First-principles data

yavapaiite-type BaO$_{8}$P$_{2}$Zr was studied in r²SCAN, where its G equals 36 GPa and its E equals 90 GPa.
Within r²SCAN, ScAlCO (R-3m) (remark: without LO-TO splitting) is found to have a top zone-centre optical mode of 759 cm-1.
Within r2SCAN, for the best-conducting or the mean polarisation, C$_{7}$Mo$_{2}$Nb$_{6}$ (P4$_{3}$32, #212) (remark: above a zero of ε1 at 3.53 eV that is too damped to count) is found to have a lowest plasmon energy for the electric field along the most conductive direction or averaged over directions of 23.53 eV.
Within r2SCAN+rVV10, half-Heusler BiNiSc is found to have a maximum eigenvalue of the hole effective-mass tensor of 0.38 mₑ, a splitting between the top two valence bands at the VBM of 0.00 eV, a smallest vertical gap to the next band up among states near the conduction band edge of 1.48 eV, a smallest separation ΔE$_{min}$ to the next band for near-edge hole states of 0.00 eV, an averaged effective mass of the heavier carrier type (electron or hole) of 0.73 mₑ and an e–h directional contrast of 1.0.
nordenskiöldine (B$_{2}$CaO$_{6}$Sn) was studied in r2SCAN, of the electrons alone, at long wavelengths, where its refractive index (RI) equals 1.758 and its linear birefringence equals 0.120. In the lab, it shows a refractive index of 1.778 (nordenskiöldine, at 589 nm, in the basal plane) and a size of the birefringence of 0.118 (nordenskioldine).
CaCH (C2/m, #12) was studied in r2SCAN+rVV10, where its E$_{f}$ equals -0.40 eV/atom.
rock-salt NaBr (Fm-3m) was studied in Boltzmann equation in r2SCAN+rVV10, where its average κ$_{lat}$ (r2SCAN+vdW, 300 K) equals 3.72 W/m·K. When it is measured, the thermal conductivity is 2.8 W/(m K) (300 K).
NaInI4 (I-4) was studied in r2SCAN+rVV10, where its D$_{calc}$ equals 3.97 g/cm^3, its decomposition energy (negative if stable) equals 45 meV atom⁻¹ and its E$_{coh}$ per atom equals 2.45 eV/atom.
Within r²SCAN, COsTc$_{2}$ (P$\bar{6}$m2, #187) is found to have a logarithmic average phonon frequency ω$_{log}$ of 29.6 meV, a London magnetic penetration depth of the defect-free crystal from r2SCAN of 36 nm, a coherence length ξ of the defect-free superconductor calculated with the r2SCAN functional of 1190 nm and a r2SCAN product λ⟨ω²⟩ of EPC constant and mean square phonon frequency of 635 meV².
ZnThTeO6 (Pna21) was studied in HSE06, where its computed bandgap equals 4.36 eV.
Within r²SCAN, KScSe$_{2}$ (R$\bar{3}$m, #166) is found to have an optical dielectric constant of 5.82.
AlLi$_{2}$Rh (Fm$\bar{3}$m, #225) was studied in r²SCAN, where its magnetic moment equals 0.00 Bohr magnetons per atom.
Within r²SCAN, rock-salt PbTe (Fm-3m) is found to have an optical dielectric constant of 23.45. In experiments on it, the electronic permittivity is 32.8.
heterogenite-3R (cobalt(III) oxyhydroxide) was studied in r2SCAN+U, where its magnetic moment equals 0.00 Bohr magnetons per atom.
YIr2Si2 (I4/mmm) was studied in r²SCAN, where its magnetic moment equals 0.00 Bohr magnetons per atom.
Within PBEsol, NaCl-type scandium(II) oxide is found to have a smallest principal value of the phonon-limited resistivity tensor at room temperature of 23.40 μΩ·cm, a ρ$_{max}$/ρ$_{min}$ over crystal directions of 1.00, a Ziman resistivity ρ$_{e}$-ph at T = 77 K of 2.77 μΩ·cm, a phonon-limited TCR at room temperature of 0.39 % per K, an electron momentum relaxation time at room temperature (Drude model) of 3.4 fs and a Drude plasma frequency ω$_{p}$ from PBEsol of 7.86 eV.
Ni2FeAl (Fm-3m) was studied in r²SCAN, where its D$_{calc}$ equals 7.17 g/cm^3, its decomposition energy (negative if stable) equals 48 meV atom⁻¹, its E$_{coh}$ per atom equals 4.74 eV/atom and its N(E$_{F}$) equals 0.96 per eV per atom.
Hf$_{2}$N$_{3}$Na (Immm, #71) was studied in HSE06, where its computed lowest direct bandgap equals 2.12 eV.
BrIN$_{2}$Ti$_{2}$ (Pmmn, #59) was studied in r2SCAN+D4, where its D$_{calc}$ equals 4.63 g/cm^3 and its decomposition energy (negative if stable) equals 7 meV atom⁻¹.
BiPoY$_{2}$ (R$\bar{3}$m, #166) was studied in r2SCAN+rVV10, where its D$_{calc}$ equals 7.89 g/cm^3, its decomposition energy (negative if stable) equals 6 meV atom⁻¹, its E$_{coh}$ per atom equals 4.61 eV/atom and its N(E$_{F}$) equals 0.44 per eV per atom.
Ca$_{2}$PtSr (Cmcm, #63) was studied in r²SCAN, where its D$_{calc}$ equals 4.57 g/cm^3, its decomposition energy (negative if stable) equals 32 meV atom⁻¹, its E$_{coh}$ per atom equals 3.52 eV/atom and its N(E$_{F}$) equals 0.43 per eV per atom.
OsV (Pm$\bar{3}$m, #221) was studied in r²SCAN, where its absorption length at 30.4 nm (TDDFT) equals 16.7 nm, its absorption length at 58.4 nm (TDDFT) equals 5.0 nm, its TD-DFT reflectivity R at λ = 30.4 nm equals 0.61 % and its TD-DFT reflectivity R at λ = 58.4 nm equals 27.6 %.
Within r2SCAN+rVV10, Al$_{2}$CaSi$_{2}$ (P$\bar{3}$m1, #164) is found to have a magnetic moment of 0.00 Bohr magnetons per atom.
cubic Ag2O (Pn-3m) was studied in r²SCAN, where its maximum eigenvalue of the hole effective-mass tensor equals 1.132 mₑ and its minimum vertical separation between the two highest valence bands near the VBM equals 0.00 eV.